We ran PET-MAD-S 1.6 (machine-learned potential) on trigonal GaAl2BSb4 (P3m1) and found that its heat of formation is 0.03 eV per atom.
When CaMgS2 (P4/mmm) (+1.2% biaxial strain in the (001) plane) is calculated with r2SCAN, the atomic volume is 21.0 Å³ per atom.
We ran DSH on chalcopyrite BeGeN2 and found that its calculated direct band gap is 5.114 eV. In experiments on BeGeN2 (Pmc21), the band gap is 4.9 eV (powder, diffuse reflectance).
We ran PET-OMat-S (machine-learned potential) on tetragonal ordered MgS0.6Se0.4 (I-4m2) and found that its lowest Γ-point phonon frequency excluding acoustic modes (imaginary reported as negative) is 58.59 cm⁻¹.
When rhombohedral Ag6N2O6SeS (R3) is calculated with PBEsol (remark: without LO-TO splitting), the highest optical phonon frequency at Γ is 992 cm⁻¹.
When rhombohedral ZnB2GeO6 (R-3) is calculated with HSE06, the calculated band gap Eg is 6.08 eV.
We ran r2SCAN on orthorhombic Zr2AuAg (Cmmm) and found that its lowest Γ-point phonon frequency excluding acoustic modes (imaginary reported as negative) is 64.62 cm⁻¹.
We ran PBEsol on tetragonal Pb2F2ClBr (P4mm) (remark: without LO-TO splitting) and found that its highest optical phonon frequency at Γ is 276 cm⁻¹.
When orthorhombic Cs2CaTe2 (Ibam) is calculated with PBEsol, the calculated band gap Eg is 2.21 eV.
When HfNbCr4 (F-43m) is calculated with PBEsol, the DOS near EF (about ±0.2 eV) is 0.632 states/eV per atom, the modulus of rigidity (Hill average) is 82.00 GPa, the aggregate Young's modulus Y (VRH) is 219.5 GPa, the elastic stiffness c11 is 325.8 GPa, the elastic stiffness c12 is 176.8 GPa and the elastic stiffness c44 is 87.43 GPa.
When tetragonal W5Mo4 (I4/mmm) (under biaxial strain of -2% in the (100) plane) is calculated with HISS, the atomic volume is 15.1 Å³ per atom.
We ran HSE06 on La2CaSnO6 (R-3) and found that its calculated band gap Eg is 5.79 eV.
When orthorhombic MoNi3 (Pmmm) is calculated with LDA (remark: doubtful: it includes the strain energy of another functional's geometry), the heat of formation is -0.04 eV per atom.
We ran r2SCAN on tetragonal BaPtZn2Ge (I4mm) and found that its cell length a is 4.473 Å, its unit cell dimension c is 10.57 Å, its calculated density is 8.412 g/cm^3 and its mean nearest-neighbour distance is 2.746 Å.
When monoclinic Zr3SeS2H3Cl3 (Cm) is calculated with LDA, the calculated band gap Eg is 1.88 eV.
When monoclinic LiO8 (C2/m) is calculated with rVV10, the DOS near EF (about ±0.2 eV) is 0.328 states/eV per atom.